DFT results

Task: estimate the DFT-PBEsol result for Nb5S4 (space group I4/m, #87).
Answer: calculated band gap 0.0 eV

Task: estimate the DFT (r2SCAN) result for CuNiPtMo9 (space group P4mm, #99).
Answer: calculated band gap 0.0 eV

Task: estimate the PBE0@PBE result for AlGaBP3 (space group C2221, #20).
Answer: calculated band gap 2.5 eV

Q: What does DFT (r2SCAN) give for a sheet of SnSiCS?
A: The calculated band gap is 0.9 eV.

Task: estimate the HSE06@PBE result for AlYS3 (space group R32, #155).
Answer: calculated band gap 2.8 eV

Task: estimate the DFT (r2SCAN) result for TiO2(B) (space group C2/m).
Answer: calculated band gap 3.2 eV
Experiment gives TiO2 (C2/m) a band gap of 3.0 eV (TiO2 (B), n-type).

Q: What does DFT-PBE give for Hg4TeSe3 (space group P-43m, #215) (+3% biaxial strain parallel to (001))?
A: The calculated band gap is 0.0 eV.

Q: What does DFT (r2SCAN) give for cobalt antimony sulfide (space group P213, #198)?
A: The calculated band gap is 0.8 eV.
As measured, CoSbS (Pbca) has a band gap of 0.69 eV (undoped, from high-temperature resistivity, Arrhenius fit of resistivity).

Q: What does PBE+rVV10L give for W3Pt (space group Cmmm) (at 4.5 GPa)?
A: The calculated band gap is 0.0 eV.

Task: estimate the PBEsol+U result for MnGa2O4 (space group Fd-3m).
Answer: calculated band gap 1.9 eV

Q: What does HSE06@PBE give for AlBNP (space group P-6m2, #187) (uniaxially strained by +2% along [11-20])?
A: The calculated band gap is 0.5 eV.

Q: What does DFT-PBE give for CdI2-type hafnium disulfide?
A: The calculated band gap is 0.8 eV.
As measured, it has a band gap of 2.01 eV (CdI2-type layered hexagonal, single crystal, 300 K, optical absorption).

Task: estimate the HSE06@PBE result for BaSnO2 (space group P4mm).
Answer: calculated band gap 1.3 eV

Task: estimate the r2SCANh result for wurtzite silicon carbide (initially wurtzite).
Answer: calculated band gap 3.3 eV
When it is measured, the band gap is 3.2 eV (2H).

Q: What does HSE06@PBE give for wurtzite LiF (space group P63mc)?
A: The calculated band gap is 9.7 eV.
In experiments on LiF (Fm-3m), the band gap is 13.6 eV (direct).

Task: estimate the HSE06@PBE result for mercury thiogallate (space group Ama2, #40) (+2.4% biaxial strain parallel to (001)).
Answer: calculated band gap 1.6 eV
When unstrained HgGa2S4 (I-4) is measured, the band gap is 2.84 eV.

Q: What does HSE06@PBE give for β-Si3N4 (space group P63/m) (+2.25% uniaxial strain along [0001], other dimensions held)?
A: The calculated band gap is 5.3 eV.
In the lab, unstrained Si3N4 (amorphous) shows a band gap of 5.0 eV (approximate value).

Q: What does PBEsol0 give for Ga3InSb3As (space group P3m1, #156) (remark: doubtful: the run may have ended in a false, metastable or unconverged electronic or spin state)?
A: The calculated band gap is 0.6 eV.

Task: estimate the DFT (LDA) result for tin dioxide (space group P42/nmc, #137).
Answer: calculated band gap 1.1 eV
As measured, SnO2 (rutile, P42/mnm) has a band gap of 3.7 eV (0 K).

Q: What does hybrid DFT (HSE06) give for GaYBa2S5 (space group Cmc21, #36) (-1.5% biaxial strain parallel to (010))?
A: The calculated band gap is 2.8 eV.

Q: What does DFT-PBEsol give for Y6GaAlC2 (space group P4/mmm)?
A: The calculated band gap is 0.0 eV.

Q: What does hybrid DFT (HSE06) give for MgCdTe2 (space group R3m) (+1.5% biaxial strain in the (0001) plane, other dimensions held)?
A: The calculated band gap is 2.1 eV.

Task: estimate the DFT (LDA) result for CaLiP (space group P-62m, #189).
Answer: calculated band gap 1.2 eV

Q: What does PW91 give for AlMnLa2O6 (space group P4/mmm, #123) (at p = 12 GPa)?
A: The calculated band gap is 0.0 eV.

Q: What does WC give for Sn5Na (space group P-421m, #113)?
A: The calculated band gap is 0.0 eV.

Q: What does GW (G0W0@LDA) give for Sn2S3Se (space group P3m1) (+0.5% biaxial strain in the (0001) plane)?
A: The calculated band gap is 0.9 eV.

Q: What does PBE0@PBE give for ZnCdSiTe4 (space group Aem2, #39)?
A: The calculated band gap is 2.7 eV.

Task: estimate the PW91 result for Al3ScC3 (space group P63/mmc, #194) (remark: doubtful: so small a gap may close between the k-points).
Answer: calculated band gap 0.0 eV

Q: What does WC give for WHfN2 (space group P-3m1, #164)?
A: The calculated band gap is 0.0 eV.

Task: estimate the DFT (r2SCAN) result for SiSn (space group Pm, #6).
Answer: calculated band gap 0.0 eV

Task: estimate the DFT-PBEsol result for zirconium silicate (space group F-43m, #216).
Answer: calculated band gap 5.0 eV
Experimentally, ZrSiO4 (amorphous) has a band gap of 6.0 eV.

Task: estimate the BLYP+U result for manganese selenide (space group Cmc21, #36).
Answer: calculated band gap 2.7 eV
In the lab, MnSe (NaCl type, Fm-3m) shows a band gap of 2.5 eV.